Computed values

Within HSE06, neutral Pd on the Fe site (Pd_Fe) in Pd6FeW (P4/mmm) (32 atoms per supercell) is found to have an electronic density of states near the Fermi level (within about 0.4 eV) of 0.271 states/eV per atom, a degree of spin polarisation around E_F of 10.78 %, a total magnetization of the cell of 14.23 μB and a largest atomic spin magnetic moment of 3.863 μB.
Within GGA-PBEsol, ZnNi2Ca2 (Immm) is found to have a minimum optical phonon frequency ω_min at the Γ point (imaginary modes negative) of 122.7 cm-1.
Neutral Si on the Pd site (Si_Pd) (11-fold site) in Pd6SrSi4 (P-6m2) (33-atom cell, μ_i = μ_i(pure element)) was studied in GGA-PBEsol, where its E_f equals 2.21 eV.
NiPd4 (I4/mmm) was studied in r²SCAN, where its degree of spin polarisation around E_F equals -59.22 % and its largest atomic spin magnetic moment equals 1.065 μB.
Within HSE12, the (11-20) surface of LiO (P-6m2) (6.2 Å film) is found to have an electron affinity of 0.88 eV.
Within GGA-PBEsol, W3V2Nb3 (Cmmm) is found to have an electronic density of states near the Fermi level (within about 0.4 eV) of 1.031 states/eV per atom, a modulus of rigidity (Hill average) of 57.00 GPa, a Hill-averaged Young's modulus of 158.1 GPa, an ω_max(Γ) of the simulation cell of 268.2 cm-1, a mixing energy relative to V5W3 and Nb5W3 in the Cmmm structure of 28.23 meV/atom and a Hill-averaged Poisson ratio of 0.387.
A two-dimensional crystal of Sn2VSe6 (C2/m) (2-layer-thick film) was studied in rev-vdW-DF2, where its electronic density of states near the Fermi level (within about 0.2 eV) equals 0.387 states/eV per atom, its degree of spin polarisation around E_F equals 41.89 % and its largest atomic spin magnetic moment equals 0.657 μB.
MoFeMn2O6 (R3) was studied in GGA-PBEsol (remark: doubtful), where its cell parameter a equals 4.936 angstrom and its unit-cell parameter c equals 14.20 angstrom. Experiment gives MoFeMn2O6 (R3) a = 5.25, c = 13.835 Å (295 K).